According to r2SCAN+rVV10, YLiCSe in #14 has a density of 4.35 g/cm3, an atomisation energy per atom of 5.32 eV per atom and a DOS at the Fermi level of 0.10 per eV per atom.
According to r2SCAN with spin-orbit coupling, SnKCsClF3 in #62 has a r2SCAN spin splitting at the valence band maximum of 0.000 meV, a Rashba spin-orbit coupling strength at the top of the valence band in r2SCAN of 0.00 eV Å, a CBM spin splitting (r2SCAN) of 0.000 meV, a r²SCAN conduction-band-edge Rashba constant of 0.00 eV Å and a valley splitting Δv of the valence band edge at the r²SCAN level of 0.000 meV.
According to PBE, Nb5S in #38 has a min. plasma freq. over all directions of 2.02 eV, a largest principal plasma frequency of 5.08 eV, a root-mean-square band velocity at EF of 3.23 10⁵ m/s, an electron mean free path–resistivity product λρ_0 of 10.6 10⁻¹⁶ Ω m², a (ρλ)_min (best transport axis) of 6.9 10⁻¹⁶ Ω m² and a ρλ along the worst axis of 35.5 10⁻¹⁶ Ω m².
According to r2SCAN+rVV10, BiRb2Cl3F2 in #11 (remark: without LO-TO splitting) has a top zone-centre optical mode of 401 1/cm.
Experimentally, AuLi2Sb (F-43m) has a volume of 16.71 Å³/atom (diffraction). According to LDA, AuLi2Sb in #216 (compare: mixture) has a LDA equilibrium volume of 16.62 Å³ per atom and a LDA formation energy of -0.587 eV per atom.
According to r2SCAN, CoSr2O3 in #12 has a formation energy of -2.39 eV per atom.
At the PBEsol level, Pb3Ag3YCa2 in #187 shows a density of 8.32 g/cm3 and a DOS at the Fermi level of 0.41 per eV per atom.
According to r2SCAN, Ru2B3 in R-3m has a total magnetic moment per atom of 0.00 μB per atom.